Computed values

Cu3AuSb8 (space group C2/m) was studied in DFT (r2SCAN), where its formation energy equals 0.06 eV per atom.
Within DD-r2SCANH, InS (space group C2/m) is found to have a calculated band gap of 2.05 eV. Experiment gives InS (orthorhombic, Pnnm) a band gap of 2.11 eV (single crystal, 10 K, optical absorption).
Within r2SCAN+D3(BJ), MgGa2GeO6 (space group R3) is found to have a static dielectric constant of 12.0.
Within PBEsol+SOC, ZrNb2W3 (space group P4/mmm) is found to have a density of states within about 0.2 eV of the Fermi level of 1.010 states/eV per atom.